monoclinic Cd6S3Se2Te (No. 10) | PET-OMat-S (machine-learned potential) | ΔEf: -0.43 eV/atom
FeCoSn2 (P6/mmm) | DFT (PBEsol) | magnetic moment: 0.41 Bohr magnetons per atom
hexagonal LaCu2 (No. 191), P = 1 GPa | DFT (PBE) (remark: without LO-TO splitting) | maximum zone-center phonon frequency (no LO-TO splitting): 182 1/cm
rhombohedral Ga3Al2As4Bi (No. 160) | DFT (PBE) (remark: doubtful) | elastic tensor component C44: 29.51 GPa | polycrystalline Poisson's ratio ν (Hill average): 0.246 | isotropic aggregate VP: 4.491 km s⁻¹ | polycrystalline shear wave velocity: 2.607 km s⁻¹ | elastic Debye temperature θD: 292.9 K
CuGaAsCl, 2D slab, at the lattice parameters of CuScAsCl | DFT (r2SCAN) | DOS near EF (about ±0.2 eV): 0.566 states/eV per atom
cubic perovskite barium zirconate | DFT (PBEsol) | shear modulus (VRH average): 98.98 GPa | aggregate Young's modulus Y (VRH): 246.9 GPa | elastic tensor component C11: 322.5 GPa | elastic tensor component C12: 83.15 GPa | elastic tensor component C44: 87.16 GPa; vs expt.: shear modulus = 103 GPa, Young's modulus = 243 GPa
monoclinic Sr2PdZnSi6 (No. 8), P = 5 GPa | PET-OMat-S (machine-learned potential) | volume: 18.1 Å3/atom
HfMoN2 (Pmm2) | DFT (PBEsol) | DOS near EF (about ±0.2 eV): 0.085 states/eV per atom
trigonal CdHg2Te3 (No. 156) | DFT (r2SCAN) | volume: 35.4 Å3/atom
tetragonal dimolybdenum boride | DFT (r2SCAN) | volume: 12.2 Å3/atom; vs expt.: volume = 12.15 Å³/atom (diffraction)
WSeTe, sheet | DFT (PBE) | ionization energy: 4.81 eV
hexagonal In2SbBr (No. 187), at the lattice parameters of In2AsBr | rev-vdW-DF2 | DOS near EF (about ±0.2 eV): 0.385 states/eV per atom
tetragonal W2SiC (No. 123), at the lattice parameters of Ta2SiC | DFT (PBE) | mean nearest-neighbour distance: 2.416 Å | mean distance between the tungsten site and the 6 closest atoms: 2.419 Å
rhombohedral Li2TaNbO6 (No. 146), P = 7.5 GPa | HSE06@PBE | calculated minimum direct band gap: 5.982 eV
Ga2TeSe (R3m), -2.25% biaxial strain in the (0001) plane | DFT (LDA) | volume: 25.4 Å3/atom
CuZnAlP2 (Pmmm), on the lattice of CuZnAlAs2 | DFT (PBE) | density of states at the Fermi energy: 0.471 states/eV per atom